First-principles data

At the rVV10 level, ReTiS4 (space group P-6m2) (at a pressure of 1 GPa) shows an atomic volume of 18.6 Å3/atom.

According to PBEsol, La3BiAl2O9 (space group P4/mmm) has a ΔH_f of -2.72 eV per atom.

According to HSE06, Mo3TaS5Se3 (space group P3m1) (biaxial ε_∥ = +1%, (0001) plane) has a total magnetic moment per atom of 0.00 μB/atom.

At the LDA level, Mo4W2TaTi (space group P4/mmm) shows an elastic modulus C33 of 480.0 GPa and an elastic modulus C44 of 95.32 GPa.

At the LDA level, a 2D sheet of Ge2PBr (+2.4% uniaxial strain along the shortest lattice vector, other dimensions fixed) shows an ionization potential of 5.76 eV.

According to PBE, Na4K4SiGe3As8 (space group C2) has a computed direct band gap of 0.779 eV.

As measured, unstrained RuS2 (Pa-3) has a volume of 14.72 Å³/atom (diffraction). According to PET-OMat-S (machine-learned potential), pyrite-type ruthenium disulfide (biaxial ε_∥ = -0.75%, (001) plane) has an atomic volume of 14.8 Å3/atom.

According to PBEsol, VTa3C4 (space group C2/m) (keeping the Ta3NbC4 lattice) has a total magnetic moment per atom of 0.00 μB/atom.

According to LDA+U, TiPb3O5 (space group I4/mcm) has an atomic volume of 14.8 Å3/atom.

Experimentally, GaS (P63/mmc) has a volume of 21.57 Å³/atom (diffraction). At the PBE+D3(BJ) level, GaS (space group R3m) shows an atomic volume of 21.7 Å3/atom.

According to r2SCAN, Ga2PtLi (space group Fm-3m) has an elastic modulus C44 of 71.50 GPa and a Poisson's ratio (Hill) of 0.359.

According to PBE, Ru2LaNaO6 (space group I-42m) (remark: doubtful) has a DOS near E_F (about ±0.2 eV) of 0.415 states/eV per atom and a spin polarization near the Fermi level of -52.50 %.

According to LDA, Mg3S2Se (space group I-4m2) has an elastic modulus C33 of 67.52 GPa, an elastic modulus C44 of 30.08 GPa, a Poisson's ratio (Hill) of 0.344, a longitudinal acoustic velocity (polycrystalline average) of 5.645 km/s, a transverse acoustic velocity v_T in polycrystalline form of 2.754 km/s and a Debye temperature Θ_D from the average sound velocity of 321.4 K.

According to PBEsol, ZnCdTe2 (space group R3m) has an electron band mass of 0.07 m0.

At the PBE+U level, MnCoY2O6 (space group P2_1/c) shows a ΔH_f of -2.88 eV per atom.

At the PET-MAD-S 1.6 (machine-learned potential) level, AlSc4N5 (space group R-3m) (remark: without LO-TO splitting) shows an ω_max(Γ) of 719 cm^-1.

According to PBE+D3(BJ), ScTaCl8 (space group P2) (+2% biaxial strain in the (001) plane, other dimensions held) has an E(ε) − E(0) of 2.225 meV atom⁻¹ and a direction-averaged in-plane stress σ_ip (positive for tension) of 0.622 GPa.

According to LDA, CaF2-type nickel disilicide (remark: without LO-TO splitting) has an ω_max(Γ) of 335 cm^-1.

At the PBEsol level, TiHfSiGe (space group Pm) shows a ΔH_f of -0.75 eV per atom.

As measured, unstrained SiC (F-43m) has a volume of 10.35 Å³/atom (diffraction). At the PBE level, zinc-blende silicon carbide (-1% strain applied along the [001] axis) shows an atomic volume of 10.4 Å3/atom.

At the MACE-MPA-0 (machine-learned potential) level, LaB12Ge (space group P4/mmm) shows an atomic volume of 10.3 Å3/atom.

At the LDA level, Sn2HfO6 (space group P-3m1) shows a computed band-gap energy of 1.40 eV.

According to WC, In4P3As (space group R-3m) has a DOS near E_F (about ±0.2 eV) of 0.495 states/eV per atom.

At the LDA level, Ta2InLuO8 (space group P2) (biaxial ε_∥ = +1.5%, (001) plane) shows an atomic volume of 12.1 Å3/atom.